Calculated properties

- Hf3Co4Ni2Si6 (F222, orthorhombic), -0.5% (001) biaxial strain: GGA-PBEsol theoretical band gap 0.00 eV
- antifluorite Li2Te: PBE+D3 electron effective mass 0.35 mₑ
- SnZn3O4 (P3m1): PBEsol+D3 (remark: doubtful: it includes the strain energy of another functional's geometry) formation energy from the elements -1.33 eV atom⁻¹
- Ta3Nb3CN2 (P3m1, trigonal), -0.75% (0001) biaxial strain: MACE-MPA-0 (machine-learned potential) V/N 13.4 A^3/atom
- NiAl7 (C2/m, monoclinic): EAM (force field) bulk elastic modulus 88 GPa
- ordered HgS0.4Se0.4Te0.2 (Imm2, orthorhombic), shear strain of +1.5% between the [010] and [100] directions: LDA energy relative to the unstrained structure 0.147 meV/atom, shear stress τ 0.115 GPa
- RbScSiO4 (P63, hexagonal): MACE-MPA-0 (machine-learned potential) formation energy from the elements -3.05 eV atom⁻¹
- VO2 (I4/mmm), +0.5% biaxial strain in the (100) plane: r²SCAN V/N 23.4 A^3/atom; vs observed: unstrained VO2 (P21/c): volume = 9.84 Å³/atom (diffraction)
- ordered Hf0.25Ti0.25Zr0.5O2 (P-42m, tetragonal), -1.5% uniaxial strain parallel to [001]: GGA-PBE V/N 11.0 A^3/atom
- Ba2SrZr3O9 (Pmm2): GGA-PBE V/N 15.0 A^3/atom
- LaNi3B2 (P6/mmm, hexagonal): MS2 (remark: doubtful: it includes the strain energy of another functional's geometry) formation energy from the elements -0.25 eV atom⁻¹
- ordered In0.5Al0.5N (P3m1, trigonal), -1.5% uniaxial strain parallel to [0001]: HSE06@PBE theoretical direct band gap 2.204 eV; vs observed: In0.5Al0.5N (alloy, wurtzite, P63mc): optical gap = 2.56 eV (film, sputtered on sapphire, degenerate n-type 10^20-10^21 cm-3, Burstein-Moss shifted)
- cubic CsSnBr3 (Pm-3m, cubic): PET-OMat-S (machine-learned potential) V/N 41.1 A^3/atom
- W2MoO9 (P4/mmm, tetragonal): MACE-MPA-0 (machine-learned potential) V/N 14.4 A^3/atom
- rutile SnO2, +0.75% uniaxial strain parallel to [001]: GGA-PBE V/N 12.6 A^3/atom; vs observed: unstrained SnO2 (P42/mnm): volume = 11.92 Å³/atom (diffraction)
- ordered BaZr0.5Ti0.5O3 (P4mm, tetragonal), -3% (001) biaxial strain: GGA-PBEsol a-axis lattice constant 5.562 Å, cell parameter along the c axis 4.295 Å, volumetric mass density 6.371 g cm⁻³, mean nearest-neighbour distance 2.096 Å, minimum first-shell coordination distance d_min of Zr 2.039 Å, maximum first-shell bond length around zirconium 2.225 Å